Computed values

Formula & Symmetry & Method & Remark & Result & experimental value \\
\hline
rock-salt RbBr & Fm-3m, #225 & rVV10 & - & bulk elastic modulus 16 GPa & bulk modulus = 13 GPa (polycrystal, 298 K) \\
Tl3PS4 & Pnma, #62 & r2SCAN meta-GGA & - & heat of formation -0.5 eV/atom & - \\
chalcopyrite ZnSnP2 & I-42d & RPBE & - & a-axis length 5.761 Å; lattice parameter c 11.538 Å & a = 5.651, c = 11.302 Å (chalcopyrite, ordered, X-ray diffraction) \\
CeMoO4Cl & Pc, #7 & HSE06 hybrid DFT & - & calculated energy gap 3.0 eV & - \\
CeOs4P12 & Im-3, #204 & HSEsol & - & heat of formation -0.8 eV/atom & - \\
ZrO2 & P42/nmc & DFT (PBE) & - & a-axis length 3.621 Å; lattice parameter c 5.283 Å & a = 3.599, c = 5.159 Å (powder X-ray diffraction) \\
HoVO4 & I41/amd, #141 & LAK & - & a-axis length 7.125 Å; lattice parameter c 6.319 Å & a = 7.06, c = 6.25 Å (diffraction) \\
NaMnF3 & Pnma & r2SCAN+U & - & C33 95.8 GPa; C44 21.6 GPa; C66 27.8 GPa & - \\
NaBO2 & R-3c, #167 & LAK & - & heat of formation -2.4 eV/atom & formation enthalpy = -231.7 kcal/mol \\
CsCl-type LaAg & Pm-3m & r2SCAN0 & - & shear modulus of a randomly oriented polycrystal 24.6 GPa; effective isotropic Young modulus Y 64.3 GPa; orientation-averaged Poisson's ratio 0.307; C11 89.0 GPa; C12 38.8 GPa; C13 38.8 GPa & C11 = 60.3 GPa (270 K, elastic constant measurement), C12 = 43.2 GPa (270 K, elastic constant measurement) \\
CuSe3Br & Pmna, #53 & BLYP & it relaxed far from the starting structure & heat of formation -0.2 eV/atom & - \\
LiBaB9O15 & R-3c & DFT (PBE) & - & mean atomic volume 12 Å3/atom & volume = 11.43 Å³/atom (diffraction) \\
B19 TiPd & Pmma, #51 & B3LYP & - & a-axis length 4.563 Å; b lattice parameter 2.871 Å; lattice parameter c 4.921 Å & a = 4.56 Å (powder, X-ray diffraction, on the paper's own axes) \\
monoclinic Cu2GeS3 & - & BLYP & - & longitudinal sound speed 4.96 km/s; shear wave velocity 2.77 km/s; Debye temperature θ_D 334 K & longitudinal speed of sound = 5.66 km/s (298 K, ultrasonic), Debye temperature = 254 K (300 K) \\
orthorhombic ZnSb & - & DFT-LDA & - & shear modulus of a randomly oriented polycrystal 34.9 GPa; effective isotropic Young modulus Y 88.0 GPa; orientation-averaged Poisson's ratio 0.263; C11 108 GPa; C12 37.6 GPa; C13 38.7 GPa & shear modulus = 32.16 GPa (single crystal, 300 K, Hill average of ultrasonic elastic constants), Young's modulus = 80.6 GPa (single crystal, 300 K, Hill average of ultrasonic elastic constants), Poisson's ratio = 0.253 (single crystal, 300 K, Hill average of ultrasonic elastic constants) \\
EuOs4Sb12 & Im-3, #204 & LAK & - & Eu spin magnetic moment m_s 6.94 μB; Os spin magnetic moment m_s 0.35 μB & - \\
Sr3Cr2O8 & R-3m, #166 & DFT (PBEsol) & - & a-axis length 5.513 Å; lattice parameter c 20.074 Å & a = 5.562, c = 20.221 Å (trigonal R-3m, single crystal, earlier single-crystal diffraction) \\
calcite-type MnCO3 & - & HSEsol & - & a-axis length 4.738 Å; lattice parameter c 15.453 Å & a = 4.74, c = 15.54 Å (rhodochrosite) \\
Eu & Im-3m, #229 & r2SCANh & - & mean atomic volume 46 Å3/atom & - \\
C15 YRh2 & - & r2SCANh & - & mean atomic volume 17 Å3/atom & volume = 17.29 Å³/atom (diffraction) \\
TlCr5Se8 & C2/m, #12 & revTPSS & - & a-axis length 18.551 Å; b lattice parameter 3.617 Å; lattice parameter c 8.829 Å; interaxial angle β 104.78 deg & a = 18.699, b = 3.594, c = 8.942 Å (diffraction, on the paper's own axes) \\
A15 Nb3Ir & - & vdW-DF2 & - & magnetic moment per atom 0.0 μ_B/atom & - \\
2H-SnS2 & - & r2SCAN+D4 & - & heat of formation -0.5 eV/atom & formation enthalpy = -40 kcal/mol, or -0.578 eV/atom (298 K) \\
Fe2BP3O12 & P63/m, #176 & revTPSS & - & mean atomic volume 12 Å3/atom & volume = 11.52 Å³/atom (293 K, diffraction) \\